DFT results

Cs2AlF5 [P4/mmm] by DFT (LDA) → theoretical largest gap near EF 5.748 eV, theoretical highest occupied to lowest unoccupied eigenvalue gap 5.748 eV
scheelite-type LuVO4, Pt substituting for vanadium, on 1 of 4 sublattice sites by DFT-HSE06 (remark: doubtful) → theoretical largest gap near EF 1.348 eV [measured: undoped LuVO4 (I41/amd): band gap = 3.79 eV (normal-incidence reflectance maximum)]
GaAsS3Se [P1] by DFT-PBEsol → theoretical largest gap near EF 1.066 eV, theoretical highest occupied to lowest unoccupied eigenvalue gap 1.066 eV
HgZn2SeTe2 [P1], neutral Hg interstitial, 24 atoms per supercell by PBEsol0 → theoretical largest gap near EF 0.882 eV, theoretical highest occupied to lowest unoccupied eigenvalue gap 0.882 eV
Cd5Zn3Se6Te2 [R3m] by HISS → theoretical largest gap near EF 0.918 eV, theoretical highest occupied to lowest unoccupied eigenvalue gap 0.918 eV
Cd4P7Te [P1], dopants close together by DFT-PBEsol → theoretical largest gap near EF 0.911 eV, theoretical highest occupied to lowest unoccupied eigenvalue gap 0.911 eV
Ga7P4As3 [Cm], Si substituting for Ga (site 7 of 7), on 1 of 14 sublattice sites by DFT-PBEsol → theoretical largest gap near EF 0.929 eV, theoretical highest occupied to lowest unoccupied eigenvalue gap 0.000 eV
Ba2ZrPdO6 [Fm-3m], Ta substituting for Zr, 1 in 4 by DFT-HSE06 → theoretical largest gap near EF 1.689 eV, theoretical highest occupied to lowest unoccupied eigenvalue gap 0.000 eV
AgCd2GaTe4 [I-42m], Al substituting for Ga, on 1 of 4 sublattice sites by DD-r2SCANH → theoretical largest gap near EF 1.612 eV, theoretical highest occupied to lowest unoccupied eigenvalue gap 1.612 eV
Mg2CdZnS4 [I-42m], Cu substituting for Cd, on 1 of 4 sublattice sites by r2SCANh → theoretical largest gap near EF 2.278 eV, theoretical highest occupied to lowest unoccupied eigenvalue gap 1.083 eV, net spin magnetic moment per cell 1 μB, maximum site-projected spin moment 0.529 μB
In2Ga5As6Sb [Imm2] by DFT-HSE06 → theoretical largest gap near EF 0.464 eV, theoretical highest occupied to lowest unoccupied eigenvalue gap 0.464 eV
ThIn2PbTe4 [P2/m], Tl substituting for In (site 1 of 2), on 1 of 8 sublattice sites by DD-r2SCANH → theoretical largest gap near EF 0.974 eV, theoretical highest occupied to lowest unoccupied eigenvalue gap 0.974 eV
CuAsO4 [I-4], Ag substituting for Cu, 1 in 4 by DD-RSH-CAM (remark: doubtful) → theoretical largest gap near EF 3.564 eV
RbKAlF5 [Pmmm] by PBEsol+D3(BJ) → theoretical largest gap near EF 6.453 eV, theoretical highest occupied to lowest unoccupied eigenvalue gap 6.453 eV
GeCu2O4 [C2/c] by PBEsol0 → theoretical largest gap near EF 3.833 eV, theoretical highest occupied to lowest unoccupied eigenvalue gap 3.833 eV, maximum site-projected spin moment 0.758 μB [measured: GeCu2O4 (I41/amd): ordered moment = 0.89 μB (for Cu, roughly, at 2 K, by neutron diffraction, on a powder)]
Ba2InSbSe5 [P21] by DFT-HSE06 → theoretical largest gap near EF 1.433 eV, theoretical highest occupied to lowest unoccupied eigenvalue gap 1.433 eV [measured: Ba2InSbSe5 (Cmc21): optical gap = 1.92 eV (at an unstated temperature)]
ZnSnO3 [R32] by WC → theoretical largest gap near EF 1.309 eV, theoretical highest occupied to lowest unoccupied eigenvalue gap 1.309 eV [measured: ZnSnO3 (phase not stated): band gap = 3.5 eV (1e+20 carriers per cm³)]
LiCoC4O4 [P-43m] by DFT-HSE06 → theoretical largest gap near EF 5.373 eV, theoretical highest occupied to lowest unoccupied eigenvalue gap 5.373 eV
hexagonal delafossite YCuO2 by DD-RSH-CAM → theoretical largest gap near EF 4.985 eV, theoretical highest occupied to lowest unoccupied eigenvalue gap 4.985 eV [measured: YCuO2 (phase not stated): optical gap = 3.5 eV]
3R-InSe, Ta substituting for Se (site 2 of 2), on 1 of 14 sublattice sites by r2SCAN+D3(BJ) → theoretical largest gap near EF 0.840 eV, theoretical highest occupied to lowest unoccupied eigenvalue gap 0.000 eV [measured: undoped InSe (γ, R3m): band gap = 1.25 eV (single crystal, 298 K, PL peak energy, exfoliated multilayer flake about 20 nm thick, photoluminescence)]
Ag2Ga2Se3Te [C2], S substituting for Se (site 1 of 2), on 1 of 12 sublattice sites by DFT (LDA) → theoretical largest gap near EF 0.301 eV, theoretical highest occupied to lowest unoccupied eigenvalue gap 0.301 eV
LaSeCl [Pnma], neutral La monovacancy, 24 atoms per supercell by rSCAN → theoretical largest gap near EF 1.016 eV, theoretical highest occupied to lowest unoccupied eigenvalue gap 0.323 eV
SrLaCuTe3 [P-1] by DFT-HSE06 → theoretical largest gap near EF 1.102 eV, theoretical highest occupied to lowest unoccupied eigenvalue gap 1.102 eV
ZnBr2 [P4_2/nmc] by M06-SX → theoretical largest gap near EF 4.542 eV, theoretical highest occupied to lowest unoccupied eigenvalue gap 4.542 eV
K2PdSe2 [Immm], neutral Se-on-Pd antisite, 35-atom cell by DSH → theoretical largest gap near EF 2.368 eV, theoretical highest occupied to lowest unoccupied eigenvalue gap 2.368 eV
CoC4N2H8O4 [C2/m] by r2SCAN+D3(BJ) (remark: doubtful) → theoretical largest gap near EF 1.463 eV, theoretical highest occupied to lowest unoccupied eigenvalue gap 1.463 eV
GaAl5P4As2 [P3m1] by WC → theoretical largest gap near EF 1.074 eV, theoretical highest occupied to lowest unoccupied eigenvalue gap 1.074 eV
InGa3Al2N6 [P31m] by DD-r2SCANH → theoretical largest gap near EF 3.951 eV, theoretical highest occupied to lowest unoccupied eigenvalue gap 3.951 eV
ZnAl2SeTe3 [P1] by DFT-HSE06 → theoretical largest gap near EF 2.455 eV, theoretical highest occupied to lowest unoccupied eigenvalue gap 2.455 eV
Ga2Al4AsSb5 [C2] by DFT-PBEsol → theoretical largest gap near EF 0.695 eV, theoretical highest occupied to lowest unoccupied eigenvalue gap 0.695 eV
Cs3RbBr4 [Cmmm], Se substituting for Br (next to 5 Cs and 1 Rb), on 1 of 16 sublattice sites by HSEsol → theoretical largest gap near EF 2.535 eV, theoretical highest occupied to lowest unoccupied eigenvalue gap 1.538 eV, net spin magnetic moment per cell 1 μB, maximum site-projected spin moment 0.858 μB
K3PtH5 [P4/mbm] by DFT-HSE06 → theoretical largest gap near EF 4.173 eV, theoretical highest occupied to lowest unoccupied eigenvalue gap 4.173 eV